## Cs2NaBiCl6 (R-3)
r2SCAN+rVV10 results
average volume per atom: 31.2 Å3/atom
observed: Cs2NaBiCl6 (Fm-3m): volume 31.87 Å³/atom (298 K, diffraction)

## CuPuBr₅ (C2/c, #15)
r2SCAN+rVV10 results
average volume per atom: 33.0 Å3/atom

## TlCuUSe₄ (P2₁/m, #11)
r2SCAN+rVV10 results
average volume per atom: 24.7 Å3/atom

## Rb₆NbP₄ (P6₃mc, #186)
r2SCAN+rVV10 results
average volume per atom: 35.8 Å3/atom

## Ge₁₁Si₁₈P₃ (P1, #1)
r2SCAN results
average volume per atom: 20.9 Å3/atom

## C₈H₆N₆NiZn (C2/c, #15)
r2SCAN+rVV10 results
average volume per atom: 12.9 Å3/atom
observed: volume 13.96 Å³/atom (291 K, diffraction)

## BaPdNpTe₃ (P2₁/m, #11)
r2SCAN+rVV10 results
average volume per atom: 33.6 Å3/atom

## Mg(BC₄N₄)₂·6H₂O (P1̄, #2)
r2SCAN+rVV10 results
average volume per atom: 11.7 Å3/atom

## NiRh₂B (Pnma, #62)
r2SCAN results
average volume per atom: 11.4 Å3/atom

## BiIrS₂ (R3̄m, #166)
r2SCAN results
average volume per atom: 22.2 Å3/atom

## CaCuF₆ (C2/m, #12)
r2SCAN results
average volume per atom: 11.9 Å3/atom

## Rh₄Zn₃Ga (I4/mmm, #139)
r2SCAN results
average volume per atom: 13.3 Å3/atom